Q: What does r²SCAN give for CdNi<sub>4</sub>Sc (F-43m)?
A: The crystal density is 8.243 g cm⁻³, the average nearest-neighbour interatomic distance is 2.540 Å, the a is 6.811 Å and the average distance from the Cd site to its 16 nearest neighbors is 2.854 Å.

Q: What does r²SCAN give for BBi<sub>5</sub>Ga<sub>3</sub>In (R3m)?
A: The crystal density is 7.378 g cm⁻³, the average nearest-neighbour interatomic distance is 2.664 Å, the a is 4.426 Å, the cell parameter along the c axis is 54.90 Å and the average distance from the Bi site to its first coordination shell is 2.726 Å.

Q: What does r²SCAN give for LuZr<sub>3</sub> (P-6m2)?
A: The crystal density is 7.580 g cm⁻³, the average nearest-neighbour interatomic distance is 3.193 Å, the a is 3.304 Å, the cell parameter along the c axis is 10.40 Å and the average distance from the Lu site to its 12 nearest neighbors is 3.296 Å.

Task: estimate the HSE result for AgLiSe<sub>3</sub>SiTeZn (P1).
Answer: crystal density 4.782 g cm⁻³, average nearest-neighbour interatomic distance 2.417 Å, a 5.670 Å, cell parameter along the b axis 5.679 Å, cell parameter along the c axis 7.309 Å and average distance from the Zn site to its 4 nearest neighbors 2.556 Å

Task: estimate the HSE result for ClCsF (I4/mmm).
Answer: crystal density 3.511 g cm⁻³, average nearest-neighbour interatomic distance 2.478 Å, a 4.286 Å, cell parameter along the c axis 19.29 Å and average distance from the Cl site to its 2 nearest neighbors 2.249 Å

Q: What does GGA-PBEsol give for NbNiCo4 (F-43m)?
A: The crystal density is 9.355 g cm⁻³, the average nearest-neighbour interatomic distance is 2.421 Å, the a is 6.503 Å and the average distance from the Ni site to its 16 nearest neighbors is 2.725 Å.

Q: What does r²SCAN give for ordered Al<sub>0.5</sub>Ga<sub>0.5</sub>N (P4/mmm) (3/3 superlattice)?
A: The crystal density is 5.858 g cm⁻³, the average nearest-neighbour interatomic distance is 2.025 Å, the a is 2.920 Å, the cell parameter along the c axis is 12.44 Å, the average distance from Al to its 6 nearest neighbors is 2.047 Å and the average distance from Ga to its 6 nearest neighbors is 2.088 Å.

Task: estimate the r²SCAN result for CoGe<sub>2</sub>Pt<sub>7</sub> (Cm).
Answer: crystal density 16.44 g cm⁻³, average nearest-neighbour interatomic distance 2.502 Å, a 7.907 Å, cell parameter along the b axis 7.770 Å, cell parameter along the c axis 5.524 Å and β (conventional cell) 110.9 °

Task: estimate the r²SCAN result for SiTiV (P4/nmm).
Answer: crystal density 4.927 g cm⁻³, average nearest-neighbour interatomic distance 2.470 Å, a 3.497 Å, cell parameter along the c axis 6.995 Å and average distance from the V site to its 5 nearest neighbors 2.533 Å

Q: What does r²SCAN give for Bi<sub>2</sub>In<sub>5</sub>SbSnTe (P1)?
A: The crystal density is 6.090 g cm⁻³, the average nearest-neighbour interatomic distance is 2.846 Å, the a is 6.670 Å, the cell parameter along the b axis is 8.166 Å, the cell parameter along the c axis is 8.170 Å and the average distance from Sb to its 4 nearest neighbors is 2.849 Å.

Task: estimate the r²SCAN result for Ba<sub>6</sub>Se<sub>5</sub>Te<sub>3</sub>Zr (Fmm2).
Answer: crystal density 4.716 g cm⁻³, average nearest-neighbour interatomic distance 3.089 Å, a 13.17 Å, cell parameter along the b axis 13.51 Å, cell parameter along the c axis 13.40 Å and average distance from the Te site to its first coordination shell 3.012 Å

Q: What does r2SCAN+rVV10 give for Te<sub>2</sub>V (R3m)?
A: The crystal density is 6.508 g cm⁻³, the average nearest-neighbour interatomic distance is 2.709 Å, the a is 3.618 Å, the cell parameter along the c axis is 20.67 Å and the average distance from the V site to its 6 nearest neighbors is 2.710 Å.

Task: estimate the r²SCAN result for AgCuGa<sub>2</sub> (I4/mmm).
Answer: crystal density 8.450 g cm⁻³, average nearest-neighbour interatomic distance 2.764 Å, a 3.909 Å, cell parameter along the c axis 7.997 Å and average distance from the Ga site to its 12 nearest neighbors 2.785 Å

Task: estimate the r²SCAN result for HfIr2Ga (I4/mmm).
Answer: crystal density 16.86 g cm⁻³, average nearest-neighbour interatomic distance 2.746 Å, a 4.188 Å, cell parameter along the c axis 7.106 Å and average distance from the Hf site to its 12 nearest neighbors 2.818 Å

Task: estimate the GGA-PBEsol result for B<sub>2</sub>Ba<sub>2</sub>CaO<sub>2</sub>Se<sub>4</sub> (P-1).
Answer: crystal density 4.543 g cm⁻³, average nearest-neighbour interatomic distance 1.917 Å, a 6.370 Å, cell parameter along the b axis 6.406 Å, cell parameter along the c axis 6.655 Å and average distance from the O site to its first coordination shell 1.322 Å

Experiment gives Be2CaN2 (I4/mcm) a = 5.561, c = 6.88 Å (diffraction).
Task: estimate the r²SCAN result for Be<sub>2</sub>CaN<sub>2</sub> (I4/mcm).
Answer: crystal density 2.718 g cm⁻³, average nearest-neighbour interatomic distance 1.816 Å, a 5.536 Å, cell parameter along the c axis 6.865 Å and average distance from the Ca site to its 16 nearest neighbors 2.728 Å

Task: estimate the HSE result for BaO<sub>3</sub>SSr<sub>5</sub>Te<sub>2</sub> (Cm).
Answer: crystal density 4.806 g cm⁻³, average nearest-neighbour interatomic distance 2.701 Å, a 19.08 Å, cell parameter along the b axis 3.985 Å, cell parameter along the c axis 8.279 Å and β (conventional cell) 90.94 °

Q: What does r²SCAN give for BeS<sub>2</sub>Te<sub>2</sub>Zn<sub>3</sub> (C2)?
A: The crystal density is 4.903 g cm⁻³, the average nearest-neighbour interatomic distance is 2.305 Å, the a is 12.44 Å, the cell parameter along the b axis is 5.647 Å, the cell parameter along the c axis is 5.618 Å and the β (conventional cell) is 115.9 °.

Task: estimate the r²SCAN result for ordered Rb<sub>0.5</sub>Cs<sub>0.5</sub>ScS<sub>2</sub> (P-6m2).
Answer: crystal density 3.611 g cm⁻³, average nearest-neighbour interatomic distance 2.807 Å, a 3.863 Å, cell parameter along the c axis 15.53 Å and average distance from the Cs site to its 6 nearest neighbors 3.423 Å

Q: What does r2SCAN+rVV10 give for SnHg4Se4Te (R3m)?
A: The crystal density is 9.198 g cm⁻³, the average nearest-neighbour interatomic distance is 2.848 Å, the a is 4.123 Å, the cell parameter along the c axis is 50.19 Å and the average distance from the Hg site to its 6 nearest neighbors is 2.904 Å.

Q: What does r²SCAN give for ordered SrS<sub>0.25</sub>Se<sub>0.75</sub> (Pmmm)?
A: The crystal density is 4.279 g cm⁻³, the average nearest-neighbour interatomic distance is 3.088 Å, the a is 4.393 Å, the cell parameter along the b axis is 6.221 Å, the cell parameter along the c axis is 8.795 Å and the average distance from Sr to its 6 nearest neighbors is 3.109 Å.

Task: estimate the r²SCAN result for Pd<sub>6</sub>YZn (P4/mmm).
Answer: crystal density 10.35 g cm⁻³, average nearest-neighbour interatomic distance 2.750 Å, a 4.033 Å, cell parameter along the c axis 7.817 Å and average distance from the Zn site to its 12 nearest neighbors 2.762 Å

Task: estimate the r²SCAN result for CuAl2-type CuIn<sub>2</sub>.
Answer: crystal density 8.309 g cm⁻³, average nearest-neighbour interatomic distance 2.769 Å, a 6.618 Å, cell parameter along the c axis 5.351 Å and average distance from the In site to its 15 nearest neighbors 3.223 Å

Q: What does r²SCAN give for VNb3C2P2 (P3m1)?
A: The crystal density is 6.631 g cm⁻³, the average nearest-neighbour interatomic distance is 2.266 Å, the a is 3.254 Å, the cell parameter along the c axis is 11.35 Å and the average distance from the V site to its 3 nearest neighbors is 2.118 Å.